La2RuAlO6 (I4/m, no. 87), biaxial ε∥ = +1%, (001) plane; PBE; magnetization M: 0.10 μB per atom
Ca3BN2Br3 (R32, no. 155), (0001) in-plane biaxial strain of +3%, no out-of-plane cell relaxation; r2SCAN (remark: doubtful); harmonic average of the effective mass of holes over crystal directions: 4.173 m_e
MgZn2Se3 (P3m1, no. 156); PBEsol; average electron effective mass: 0.11 m_e
CaHfAs2 (R-3m, no. 166); MACE-MPA-0 (machine-learned potential); c44: 60.81 GPa; νH: 0.221; longitudinal sound velocity vl (polycrystalline): 4.556 km/s; transverse wave speed cT in a polycrystalline solid: 2.725 km/s; Debye characteristic temperature from elastic data: 316.2 K
RhNi2Cu2 (I4/mmm, no. 139), with the lattice vectors of CoNi2Cu2; PBE; DOS near EF (about ±0.2 eV): 1.298 states/eV per atom; spin polarisation near the Fermi level: -46.57 %; maximum local spin moment: 0.471 μB
MnRh6Co (P-6m2, no. 187); PBEsol; magnetization M: 0.06 μB per atom
ZnSnN2 (R3m, no. 160); SevenNet-0 (machine-learned potential); average volume per atom: 14.1 Å³/atom
CuAl (P-6m2, no. 187); r2SCAN; DOS near EF (about ±0.2 eV): 0.212 states/eV per atom; average band velocity magnitude at EF: 8.670 10⁵ m/s
Mg4Ta2Se9 (P-3c1); SevenNet-0 (machine-learned potential); GH: 14.44 GPa; polycrystalline Young's modulus (Hill): 39.57 GPa; c11: 74.63 GPa; c12: 37.85 GPa; c13: 39.19 GPa; c33: 75.19 GPa
wurtzite CdS, uniaxial strain ε = +2% along [11-20]; PBEsol; average volume per atom: 24.7 Å³/atom; vs lab value: unstrained CdS (P63mc): volume = 25.12 Å³/atom (diffraction)
ordered CoGe0.5Si0.5 (P2_1, no. 4), uniaxial strain ε = +1.2% along [001]; PET-MAD-S 1.6+D3(BJ) (machine-learned potential); lowest optical phonon frequency at Γ (imaginary shown as negative): 121.7 cm-1
Fe3Sb (Pm-3m, no. 221); SevenNet-l3i5 (machine-learned potential) (remark: without LO-TO splitting); highest-frequency Γ mode without LO–TO splitting: 227 cm-1
TiPtSe2Te2, sheet, uniaxially strained by +4% along a shortest lattice vector; LDA (remark: doubtful); electron affinity: 4.60 eV
Ga5AlN6 (P3m1), +2.4% biaxial strain in the (0001) plane; HSE06@PBE; calculated Eg: 3.16 eV
Ti2CO (R-3m, no. 166), biaxial ε∥ = -1%, (11-20) plane; LDA; DOS near EF (about ±0.2 eV): 0.405 states/eV per atom
Na2AlBZrO6 (R3m, no. 160); PBE; lowest optical phonon frequency at Γ (imaginary shown as negative): -182.7 cm-1; mean clamped-ion dielectric constant: 3.237; n_avg (long-wavelength limit, mean over directions): 1.799; Δn (ne − no): -0.112
MgHgAsBr (P3m1, no. 156); SevenNet-l3i5 (machine-learned potential); enthalpy of formation: -0.48 eV/atom
beta-MgCl2 (P-3m1), +1% biaxial strain in the (0001) plane; PBEsol+D3(BJ); harmonic average of the effective mass of holes over crystal directions: 0.937 m_e; strain energy per atom: 1.102 meV/atom; average in-plane normal stress (+ tensile, − compressive): 0.834 GPa
HFeO2 (P-1, no. 2), at 6 GPa; PBEsol; magnetization M: 0.00 μB per atom
TmMo2Ni10 (Immm); PBE; lattice constant a: 4.652 Å; cell length b: 8.337 Å; cell length c: 8.442 Å
MnSn (P4/mmm, no. 123); PET-OMat-S (machine-learned potential); enthalpy of formation: 0.22 eV/atom
FePtPdNi (Pmmm, no. 47), uniaxial strain ε = -1% along [010]; LDA; magnetization M: 1.15 μB per atom
ordered LiTa0.5Nb0.5O3 (Pmm2, no. 25); PBE; enthalpy of formation: -2.61 eV/atom
Co10Rh5Ni (Pm, no. 6); PBEsol; average Rh-site bond length (12 nearest neighbors): 2.563 Å